Simulation summary

With PBEsol, we obtain for the Na-Ag-Bi compound Na$_{2}$AgBi (space group Cmcm, orthorhombic) an enthalpy of formation of -0.26 eV atom⁻¹.

With PBEsol, we obtain for the Ta-V-Mo compound TaVMo$_{2}$ (space group Cmmm, orthorhombic) an enthalpy of formation of -0.09 eV atom⁻¹.

With HSE06, we obtain for InTeS (space group Cmcm) an enthalpy of formation of -0.40 eV atom⁻¹.

With r2SCAN, we obtain for SrRuNiSi2 (space group I-4m2) an enthalpy of formation of -0.66 eV atom⁻¹.

With SevenNet-l3i5+D3(BJ) (machine-learned potential), we obtain for Mg5SSe4 (space group R3m) an enthalpy of formation of -1.27 eV atom⁻¹.

With r2SCAN, we obtain for ordered In$_{0.5}$Al$_{0.5}$P$_{0.25}$As$_{0.75}$ (space group Cm, monoclinic) an enthalpy of formation of -0.48 eV atom⁻¹.

With PET-OMat-S (machine-learned potential), we obtain for C1 N3 Ti2 V2 (space group Imm2, orthorhombic) an enthalpy of formation of -1.23 eV atom⁻¹.

Calculations on yttrium silver germanide (YAgGe) (space group P6$_{3}$mc, hexagonal) with HSE06 (remark: doubtful: it includes the strain energy of another functional's geometry) yield an enthalpy of formation of -0.70 eV atom⁻¹.

Calculations on iridium cobalt silicide (IrCo$_{3}$Si$_{4}$) (space group R3, rhombohedral) with r²SCAN+rVV10 (remark: doubtful: it includes the strain energy of another functional's geometry) yield an enthalpy of formation of -0.53 eV atom⁻¹.

Calculations on yttrium gold silicide (YAuSi) (space group P6$_{3}$mc, hexagonal) with MACE-MPA-0 (machine-learned potential) yield an enthalpy of formation of -0.83 eV atom⁻¹.

Calculations on HfZrRu2Sb2 (space group P-4m2) with LAK yield an enthalpy of formation of -0.61 eV atom⁻¹.

Calculations on Mo2S3Se (space group Imm2) with r2SCAN yield an enthalpy of formation of -0.73 eV atom⁻¹.

With GAM, we obtain for cadmium mercury selenide (Cd$_{2}$HgSe$_{3}$) (space group Cc, monoclinic) an enthalpy of formation of -0.38 eV atom⁻¹.

Calculations on rubidium sodium calcium hydride (RbNaCaH$_{4}$) (space group I4mm, tetragonal) with PET-MAD-S 1.6 (machine-learned potential) yield an enthalpy of formation of -0.32 eV atom⁻¹.

In experiments on MnP (Pnma), the formation enthalpy is -27 kcal/mol (298 K). Calculations on manganese phosphide (MnP) (space group Cmcm, orthorhombic) with TM (remark: doubtful: the cell isn't fully relaxed) yield an enthalpy of formation of -0.31 eV atom⁻¹.

Calculations on TaHfW4Mo2 (space group P-4m2) with HSE06 (remark: doubtful: it includes the strain energy of another functional's geometry) yield an enthalpy of formation of -0.02 eV atom⁻¹.

With HSE06, we obtain for BaSnN2 (space group P4/nmm) an enthalpy of formation of -0.18 eV atom⁻¹.

Experiment gives YAl3 (P63/mmc) a formation enthalpy of -185.6 kJ/mol (Calvet calorimetry). Calculations on D019 YAl3 (space group P63/mmc) with PBEsol yield an enthalpy of formation of -0.46 eV atom⁻¹.

Calculations on ordered VSi$_{0.75}$Ge$_{0.25}$ (space group R3, rhombohedral) with LDA yield an enthalpy of formation of -0.46 eV atom⁻¹.

With PBEsol, we obtain for sodium thiophosphate (Na$_{3}$PS$_{4}$) (space group Pmn2$_{1}$, orthorhombic) an enthalpy of formation of -0.85 eV atom⁻¹.

Calculations on Sr4MgO5 (space group I4/mmm) with r2SCAN yield an enthalpy of formation of -2.83 eV atom⁻¹.

With PET-OMAD-S (machine-learned potential), we obtain for S2 Se3 Sr6 Te1 (space group C2/m, monoclinic) an enthalpy of formation of -2.04 eV atom⁻¹.

Calculations on Mo1 Pt1 S2 Se2 (space group P$\bar{6}$m2, hexagonal) with PBEsol (remark: doubtful: it includes the strain energy of another functional's geometry) yield an enthalpy of formation of -0.25 eV atom⁻¹.

With r2SCAN, we obtain for the In-Cu compound InCu$_{3}$ (space group P$\bar{6}$m2, hexagonal) an enthalpy of formation of 0.24 eV atom⁻¹.

With PBEsol, we obtain for Mg2HfPt3 (space group P4/mmm) an enthalpy of formation of -0.89 eV atom⁻¹.

Calculations on ordered Ga$_{1.5}$Al$_{1.5}$BP$_{4}$ (space group R3m, rhombohedral) with HSE06 (remark: doubtful: it includes the strain energy of another functional's geometry) yield an enthalpy of formation of -0.39 eV atom⁻¹.

Calculations on Zr2GaN (space group R-3m) with PBEsol yield an enthalpy of formation of -1.25 eV atom⁻¹.

With HSE06, we obtain for the Pt-Cu-Ni compound Pt$_{10}$CuNi (space group Imm2, orthorhombic) (remark: doubtful) an enthalpy of formation of -0.07 eV atom⁻¹.

Calculations on As1 Na2 Se4 Tl1 (space group I$\bar{4}$2m, tetragonal) with r2SCAN yield an enthalpy of formation of -0.66 eV atom⁻¹.

With mBEEF, we obtain for the Hf-Zr-Zn-In compound HfZrZnIn (space group P4mm, tetragonal) an enthalpy of formation of -0.30 eV atom⁻¹.

With HSE06, we obtain for Rh4Sn3Pb5 (space group P-43m) an enthalpy of formation of -0.29 eV atom⁻¹.

With SCAN, we obtain for the Fe-Ni-Al compound FeNi$_{3}$Al$_{4}$ (space group P4/mmm, tetragonal) (remark: doubtful: it includes the strain energy of another functional's geometry) an enthalpy of formation of -0.68 eV atom⁻¹.